formula  space group  system  experiment  theory  remark  result
Ga4AlP4As  R3m  -  -  GGA-PBEsol  -  formation energy -0.41 eV per atom
NbWS3Se  P1  Te substituting for Se (next to 2 Nb and 1 W), 1 in 4  -  rVV10  -  substitution energy 0.85 eV
tetragonal ordered Sn0.5Ge0.5O2(001) surface  I41/a  8.2 Å thin film  -  GGA-PBE  -  calculated smallest direct gap 1.185 eV
IrPt  -  (010)-oriented slab, roughly 8 Å in thickness, outermost Ir sites occupied by Ni  -  GGA-PBEsol  -  work function 5.21 eV
low cristobalite (SiO2)  -  (001)-oriented surface, 8.8 Å thin film  bulk SiO2 (P42/mnm): optical gap = 8.75 eV (single crystal, 290 K, optical absorption threshold)  HSE06@PBE  -  calculated smallest direct gap 5.508 eV
MnBiSbTe4  -  neutral Te vacancy (next to 3 Mn and 3 Sb) in a sheet, 28-atom cell  -  GGA-PBEsol  doubtful  work function 4.00 eV
trigonal ScCu2GaO4  P-3m1  neutral Ga vacancy, 32-atom simulation cell  -  r²SCAN  -  net spin moment of the cell 3 μB; largest spin moment on one atom 0.234 μB
trigonal PtSeTe  P3m1  -  -  GGA-PBEsol  -  lattice constant a 3.916 Å; lattice constant c 4.932 Å
monoclinic TiTaAl2  C2/m  neutral Ta antisite on the Al site (next to 4 Al, 4 Ta and 4 Ti), 36-atom simulation cell  -  r²SCAN  -  mean outward shift of the defect site's first shell of neighbours -0.005 Å; largest shift of a host atom 0.063 Å
hexagonal-diamond Ge(0001) surface  -  13.4 Å thick hydrogen-passivated film  -  HSE06  -  calculated smallest direct gap 0.604 eV
Cd4SSeTe2  R3m  As substituting for Te (site 2 of 2), 1 in 8  -  GGA-PBE  -  lattice constant a 4.443 Å; lattice constant c 44.08 Å; mean distance from the doped site to its 4 nearest neighbours 2.611 Å; change in volume per atom -1.715 %
cubic NbC  F-43m  Sb-for-Nb substitution, 1 out of 16  -  LDA  -  density of states within about 0.4 eV of the Fermi level 0.490 states/eV per atom